Mn2CoSn (F-43m): calculated and measured properties

Net moment. Calculations give 1.904 μB/atom with WC, 1.853 μB/atom with optB88-vdW, 1.867 μB/atom with DFT-PBE, 1.896 μB/atom with OFR2, 1.935 μB/atom with PBEsol+SOC, 2.074 μB/atom with revTPSS, 2.075 μB/atom with DFT-r2SCAN, 1.882 μB/atom with TM, 0.752 μB/atom with DFT (LDA), 1.807 μB/atom with DFT-PBEsol, 1.825 μB/atom with LDA (VWN), 2.255 μB/atom with DFT-HSE06, 2.25 μB/atom with LAK and 2.256 μB/atom with SCAN. Experiment gives 0.745 μB (saturation moment per atom, polycrystal, 5 K, SQUID).

Lattice constant a. Calculations give 6.204 Å with DFT-r2SCAN and 6.129 Å with DFT-PBE. Measurements give 6.059 Å (polycrystal, powder XRD).